Cd5Be3S7Te (Cm)
functional: GW (G₀W₀@r2SCAN)
computed band-gap energy: 2.60 eV

rubidium calcium magnesium antimonide (Rb2CaMgSb2) (#46)
functional: N12
computed band-gap energy: 1.03 eV

nickel zinc oxide (Ni3ZnO7) (#148), +2% (0001) biaxial strain
functional: HSE
volume: 10.3 Å³/atom

Rb2MgZnF6 (Fm-3m)
functional: PET-MAD-S 1.6 (machine-learned potential)
volume: 13.6 Å³/atom

cesium cadmium bismuth bromide (CsCdBiBr6) (#163)
functional: PET-MAD-S 1.6 (machine-learned potential)
compression modulus: 15 GPa

inverse Heusler Fe2CoSi (#216)
functional: LDA
volume: 10.3 Å³/atom

Sc4InY2N7 (R-3m), at 4.5 GPa
functional: GGA-PBEsol
volume: 12.0 Å³/atom

Rh4NiCu (P3m1), -2.4% uniaxial strain along [0001]
functional: LDA
DOS near EF (about ±0.2 eV): 1.588 states/eV per atom
spin polarization near the Fermi level: -0.93 %
largest local spin magnetic moment μ_spin: 0.547 μ_B

beryllium phosphide (BeP2) (#14), +0.5% (010) biaxial strain
functional: r²SCAN
harmonic mean of the directional hole effective masses: 0.432 m_e
energy difference ΔE with respect to the unstrained lattice: 0.469 meV atom⁻¹
half-trace of the in-plane stress tensor (compression negative): 0.993 GPa

W-Co compound WCo7 (#225)
functional: r²SCAN
ΘD (elastic): 427.4 K

Rh-Co-Pt-Al compound Rh2CoPtAl4 (#166), +1% (0001) biaxial strain
functional: MACE-MPA-0 (machine-learned potential)
energy difference ΔE with respect to the unstrained lattice: 2.928 meV atom⁻¹
half-trace of the in-plane stress tensor (compression negative): 3.458 GPa

tin selenide (SnSe) (#11)
functional: r2SCAN+rVV10
effective mass of electrons: 0.19 m_e

yttrium gallium nitride (YGaN2) (#164)
functional: GGA-PBEsol
volume: 11.9 Å³/atom

BaRuO3 (P63mc), +3% biaxial strain in the (10-10) plane, other dimensions held
functional: PBEsol+DMFT
computed band-gap energy: 0.00 eV

cubic BaZrO3, -3% (110) biaxial strain
functional: SevenNet-l3i5+D3(BJ) (machine-learned potential)
volume: 14.6 Å³/atom
experiment: unstrained BaZrO3 (Pm-3m): volume 14.73 Å³/atom (diffraction)

GeIn4STe6 (#164), (0001) in-plane biaxial strain of -3%, no out-of-plane cell relaxation
functional: HSE
DOS near EF (about ±0.4 eV): 0.195 states/eV per atom

InAl4N2P3 (#160), +1% (0001) biaxial strain
functional: HSE
computed minimum vertical band gap: 0.684 eV
energy difference ΔE with respect to the unstrained lattice: 2.371 meV atom⁻¹
half-trace of the in-plane stress tensor (compression negative): 2.196 GPa

C4H5BrN2O (#2)
functional: HISS
computed minimum vertical band gap: 5.659 eV

C8H18N2O4 (#12)
functional: vdW-DF3-opt1
computed minimum vertical band gap: 5.021 eV

strontium indium sulfide (Sr2In2S5) (#46)
functional: r²SCAN
calculated density: 3.979 g/cm^3
average nearest-neighbour interatomic distance: 2.598 angstrom
lattice parameter along the a axis: 18.14 angstrom
cell length b: 7.419 angstrom
cell length c: 7.009 angstrom
average first-shell bond length around the S site: 2.690 angstrom

GeIn2S2Te2 (#25), under an applied pressure of 0.5 GPa
functional: PET-OMAD-S (machine-learned potential)
volume: 24.9 Å³/atom

In3Al2P3Sb2 (#44), uniaxially strained by -0.5% along [100]
functional: MACE-MPA-0 (machine-learned potential)
energy difference ΔE with respect to the unstrained lattice: 0.155 meV atom⁻¹
σ_uniaxial (tensile > 0): -0.362 GPa

chromium iron sulfide (CrFe2S4) (#2)
functional: HSE
remark: doubtful: it includes the strain energy of another functional's geometry
ΔHf: -0.34 eV per atom

magnesium beryllium zinc telluride (Mg2BeZn2Te5) (#119), uniaxially strained by -0.8% along [110]
functional: r²SCAN
computed minimum vertical band gap: 2.373 eV